At the PBE level, Sr2HfPbO6 [Fm-3m] shows an average volume per atom of 15 Å³ per atom.

According to LDA, rhombohedral BiSbSeTe2 [R3m] has an average volume per atom of 30 Å³ per atom.

Experiment gives CuInSe2 (I-42d) a volume of 24.30 Å³/atom (293 K, diffraction). According to r2SCAN, CuAu-ordered CuInSe2 has an average volume per atom of 25 Å³ per atom.

Experiment gives HfN (Fm-3m) a volume of 11.53 Å³/atom (diffraction). At the PET-OMat-S (machine-learned potential) level, WC-type HfN shows an average volume per atom of 12 Å³ per atom.